stishovite (silicon(IV) oxide) by PBEsol -> elastic constant C$_{33}$ 716.2 GPa, elastic constant C$_{44}$ 241.5 GPa, polycrystalline Poisson's ratio ν (Hill average) 0.210, longitudinal sound speed in the polycrystalline material 11.68 km/s, isotropic aggregate V$_{S}$ 7.073 km/s, Debye temperature from elastic wave velocities 1170 K [measured: C33 = 775 GPa (stishovite, Brillouin scattering), C44 = 252 GPa (stishovite (rutile structure), 298 K), Poisson's ratio = 0.217 (single crystal, Hill average of measured single-crystal constants), longitudinal speed of sound = 11.78 km/s (polycrystal, ultrasonic), transverse speed of sound = 7.36 km/s (stishovite, 298 K, isotropic average from elastic moduli), Debye temperature = 1217 K (stishovite, from elastic constants, from room-temperature mean sound velocity)]